Calculated properties

[r²SCAN+rVV10] K₂CoS₂ in Ibam, #72: formation energy = -1.06 eV/atom
[r²SCAN+rVV10] BSe in R3̄m, #166: density = 4.59 g/cm³, energy above competing phases = 12 meV/atom, cohesive energy = 4.73 eV/atom
[HSE06] Lu2InF7 in Cmm2: theoretical band gap = 4.94 eV
[PBE] spinel CdIn₂O₄ in Fd3̄m, #227: magnetic moment = 0.00 μB/atom
[r2SCAN] YbNi₄P₂ in P4₂/mnm, #136: density = 8.89 g/cm³, cohesive energy = 4.73 eV/atom, states at Fermi level = 0.82 per eV per atom
[r2SCAN] Mn₃FeSb₄ in C2/m, #12: volume = 21.0 Å³/atom
[r2SCAN] TaVGeC in P3̄m1, #164: density = 10.12 g/cm³, energy above competing phases = 38 meV/atom, cohesive energy = 6.54 eV/atom, states at Fermi level = 0.49 per eV per atom
[r²SCAN+U] Li₂Mn₂O₅ in C2/m, #12: formation energy = -2.08 eV/atom
[a fit to the RPA's screening (on r²SCAN's bands)] CsSnBrCl2 in P4/mmm: inverse range of the screening = 1.06 Å⁻¹
[r2SCAN] chalcopyrite AgAlS₂ in I4̄2d, #122: volume = 21.2 Å³/atom [experimental value: volume 20.80 Å³/atom (diffraction)]
[r2SCAN] Au₃Cd in Pm3̄n, #223, no spin: formation energy = -0.06 eV/atom
[r²SCANh] Li5Cu3S4 in P-43m: volume = 14.4 Å³/atom
[r²SCAN+rVV10] NbICl in P1̄, #2: volume = 29.5 Å³/atom
[r²SCAN+U] Mn₂OF₂ in P1̄, #2: largest atomic moment = 4.06 μB, magnetisation = 0.00 T, lead of parallel spins over the best other order = -64 meV per magnetic atom
[r²SCAN+rVV10] NaHSe in Ama2, #40: volume = 24.5 Å³/atom
[r2SCAN] RbOH in Pbcm, #57: formation energy = -1.39 eV/atom [experimental value: RbOH (P21/m): formation enthalpy -418.8 kJ/mol (single crystal, 298 K)]
[r²SCANh] LiAs5O12 in P21/m: density = 4.91 g/cm³, energy above competing phases = 39 meV/atom
[HSE06] LiLuW₂O₈ in I4̄, #82: theoretical least direct gap = 5.21 eV
[G₀W₀@r²SCAN, before the exciton] protoenstatite (MgSiO₃): theoretical band gap by G0W0, before the exciton = 8.30 eV
[PBE+D3] SiTe4 in R-3m: volume = 27.3 Å³/atom
[r²SCAN+U] LiCrSiO4 in Imma: largest atomic moment = 2.42 μB, magnetisation = 0.00 T, lead of parallel spins over the best other order = -16 meV per magnetic atom
[r²SCAN+rVV10] CsSnSbSe₃ in Cm, #8: density = 4.86 g/cm³, cohesive energy = 3.21 eV/atom
[r2SCAN] USeS in Immm, #71: volume = 23.8 Å³/atom
[r2SCAN] SmAg₂Sn₂ in I4/mmm, #139: volume = 23.8 Å³/atom
[rev-vdW-DF2] Lu₂SbSe₃I₃ in Cm, #8: volume = 33.9 Å³/atom
[r2SCAN] PaPt₂AlSi in P4/nmm, #129: density = 12.70 g/cm³, cohesive energy = 6.26 eV/atom, states at Fermi level = 0.549 per eV per atom
[DFT (HSE06)] FeF₂ in I4̄2d, #122, start: HSE06: band gap of the HSE06 run from which G0W0 starts = 2.88 eV
[r2SCAN] Na₄Al₃Si₃O₁₂(O₂) in C2, #5 (remark: the magnetic order is undecided): largest atomic moment = 0.32 μB, magnetisation = 0.03 T
[r²SCAN+rVV10] Cs3Bi2Br9 in Cm: volume = 37.6 Å³/atom [experimental value: Cs3Bi2Br9 (P-3m1): volume 38.79 Å³/atom (diffraction)]
[HSE06] NbRuSb half-Heusler: theoretical band gap = 1.01 eV
[r2SCAN] CdMoO₃(SO₄) in P2₁, #4: formation energy = -1.68 eV/atom
[r2SCAN] SrB2O4 in P21/c: density = 4.08 g/cm³, energy above competing phases = -13 meV/atom, cohesive energy = 6.57 eV/atom